## hexagonal niobium indium carbide (Nb2InC) (space group P63/mmc, No. 194), on the lattice of Hf2InC
DFT (PBEsol) results
density of states within about 0.2 eV of the Fermi level: 0.541 states/eV per atom

## hexagonal In2AgCu (space group P-6m2, No. 187)
DFT (PBEsol) results
resistivity times mean free path, ρλ (mean over directions): 9.279 10⁻¹⁶ Ω m²
resistivity times mean free path, ρλ (in the basal plane): 8.847 10⁻¹⁶ Ω m²
resistivity times mean free path, ρλ (along c): 10.28 10⁻¹⁶ Ω m²
Poisson's ratio (Hill average): 0.405
longitudinal speed of sound in a polycrystal: 3.367 km/s
transverse speed of sound in a polycrystal: 1.348 km/s

## wurtzite indium(III) antimonide, +2% biaxial strain in the (0001) plane
AM05 results
remark: without LO-TO splitting
top optical phonon: 169 cm-1
observed: unstrained InSb (zinc blende, F-43m): highest zone-centre phonon 180 cm⁻¹ (Raman spectroscopy)

## SrInCrO4 (space group I4mm)
r2SCAN meta-GGA results
remark: not the ground state
net moment: 0.43 μB/atom

## monoclinic Sc5YN6 (space group C2/m, No. 12)
DFT (PBEsol) results
volume: 11.7 Å³/atom

## rutile germanium oxide, -0.8% biaxial strain in the (001) plane
HSE06@PBE results
calculated smallest direct gap: 4.013 eV
observed: unstrained GeO2 (rutile, P42/mnm): band gap 4.68 eV

## Ge2InGaTe5 (space group P3m1)
r2SCAN meta-GGA results
calculated band gap: 0.00 eV

## monoclinic titanium orthosilicate (TiSiO4) (space group P2, No. 3)
rigid-ion Morse (force field) results
volume: 15.5 Å³/atom

## gallium antimonide (GaSb)
MACE-MPA-0 (machine-learned potential) results
volume: 29.8 Å³/atom

## orthorhombic WTi3O8 (space group Cmmm, No. 65)
DFT (PBEsol) results
remark: doubtful: it includes the strain energy of another functional's geometry
energy of formation: -2.83 eV/atom

## hexagonal Zr10Al3As3 (space group P-62m, No. 189), on the lattice of Zr10Al3Sb3
r2SCAN meta-GGA results
density of states within about 0.4 eV of the Fermi level: 0.552 states/eV per atom

## orthorhombic sodium magnesium fluoride (NaMgF3) (space group Pnma, No. 62)
PET-OMat-S+D3(BJ) (machine-learned potential) results
volume: 11.4 Å³/atom
observed: volume 11.20 Å³/atom (175 K, diffraction)

## rhombohedral Si2CGe (space group R3m, No. 160), +0.8% biaxial strain in the (0001) plane
DFT (PBE) results
lattice constant a: 3.476 Å
lattice constant c: 17.81 Å
density: 3.764 g/cm³
mean distance to the nearest neighbour: 2.048 Å
shortest distance from Si to its first shell of neighbours: 1.914 Å
longest distance from Si to its first shell of neighbours: 2.078 Å

## monoclinic Hf2TiVO8 (space group Cm, No. 8), +2% biaxial strain in the (100) plane, other dimensions held
SevenNet-0 (machine-learned potential) results
energy relative to the unstrained cell: 11.07 meV/atom
mean in-plane stress, positive in tension: 6.290 GPa

## monoclinic YScAl4N6 (space group Cm, No. 8), +0.75% biaxial strain in the (001) plane
SCAN results
mean electron mass: 0.43 m_e

## orthorhombic copper manganese arsenide (MnCuAs) (space group Pmm2, No. 25)
DFT (PBE) results
energy of formation: -0.08 eV/atom